Compound & Symmetry & System & Method & Result & experiment \\
\hline
GaGe$_{2}$SbTe$_{5}$ & P3m1 & biaxial ε$_{∥}$ = -0.5%, (0001) plane & r²SCAN & density of states N(E) averaged over approximately E$_{F}$ ± 0.2 eV 0.266 states/eV per atom & - \\
GeSSe & P3m1 & - & PBE+D3(BJ) & density of states N(E) averaged over approximately E$_{F}$ ± 0.2 eV 0.186 states/eV per atom; G$_{VRH}$ 21.83 GPa; polycrystalline Young's modulus (Hill) 55.30 GPa; elastic stiffness c11 127.2 GPa; elastic stiffness c12 46.32 GPa; elastic stiffness c13 14.60 GPa & - \\
InPd & P3m1 & - & GGA-PBEsol & density of states N(E) averaged over approximately E$_{F}$ ± 0.2 eV 0.456 states/eV per atom; mean magnitude of the group velocity on the Fermi surface 5.890 10⁵ m/s & - \\
CrNbSi & P$\bar{6}$2m & - & TPSS & density of states N(E) averaged over approximately E$_{F}$ ± 0.2 eV 0.529 states/eV per atom & - \\
MoN$_{2}$W & P4/mmm & - & GGA-PBE & density of states N(E) averaged over approximately E$_{F}$ ± 0.2 eV 0.764 states/eV per atom; mean magnitude of the group velocity on the Fermi surface 5.225 10⁵ m/s & - \\
Ba$_{2}$O$_{6}$TaZr & P4/mmm & pressure: 5 GPa & GGA-PBEsol & density of states N(E) averaged over approximately E$_{F}$ ± 0.2 eV 0.180 states/eV per atom & - \\
HfO$_{4}$V & I$\bar{4}$m2 & - & GGA-PBE & density of states N(E) averaged over approximately E$_{F}$ ± 0.2 eV 0.583 states/eV per atom; spin polarisation of the electronic states near the Fermi level 98.60 %; largest local spin magnetic moment μ$_{spin}$ 1.030 μ_B & - \\
CrMnO$_{4}$ & Cmmm & - & PW91 & density of states N(E) averaged over approximately E$_{F}$ ± 0.2 eV 0.317 states/eV per atom; spin polarisation of the electronic states near the Fermi level -70.54 %; largest local spin magnetic moment μ$_{spin}$ 2.411 μ_B & - \\
CoIr$_{2}$Ru$_{2}$ & R3m & uniaxial [0001] strain of +1.5% & BLYP & density of states N(E) averaged over approximately E$_{F}$ ± 0.2 eV 1.131 states/eV per atom; spin polarisation of the electronic states near the Fermi level -9.63 %; largest local spin magnetic moment μ$_{spin}$ 1.346 μ_B & - \\
CaPt$_{5}$ & P6/mmm & - & BLYP & density of states N(E) averaged over approximately E$_{F}$ ± 0.2 eV 0.574 states/eV per atom & - \\
Hf$_{2}$N$_{5}$W$_{3}$ & P$\bar{6}$m2 & - & LDA & density of states N(E) averaged over approximately E$_{F}$ ± 0.2 eV 0.425 states/eV per atom & - \\
B$_{2}$InN$_{2}$Sb & P3m1 & - & rev-vdW-DF2 & density of states N(E) averaged over approximately E$_{F}$ ± 0.2 eV 0.127 states/eV per atom & - \\
C$_{3}$Si$_{3}$Sn$_{2}$Zr$_{2}$ & P3m1 & pressure: 4 GPa & optB88-vdW & density of states N(E) averaged over approximately E$_{F}$ ± 0.2 eV 0.531 states/eV per atom & - \\
AgGaOSe & R3m & at the lattice parameters of AgGaOS & revTPSS & density of states N(E) averaged over approximately E$_{F}$ ± 0.2 eV 0.205 states/eV per atom & - \\
CsMn2P2 & I4/mmm & - & GGA-PBEsol & density of states N(E) averaged over approximately E$_{F}$ ± 0.2 eV 0.675 states/eV per atom; spin polarisation of the electronic states near the Fermi level -68.61 %; largest local spin magnetic moment μ$_{spin}$ 1.801 μ_B & ordered moment 2.94 μB (for Mn, at 3.5 K, by neutron diffraction, on a powder) \\
CoIrNi$_{2}$Si$_{4}$ & Pm & (001) in-plane biaxial strain of +3%, no out-of-plane cell relaxation & GGA-PBE & density of states N(E) averaged over approximately E$_{F}$ ± 0.2 eV 0.397 states/eV per atom; energy difference ΔE with respect to the unstrained lattice 28.26 meV per atom; mean in-plane normal stress in the tension-positive convention 10.80 GPa & - \\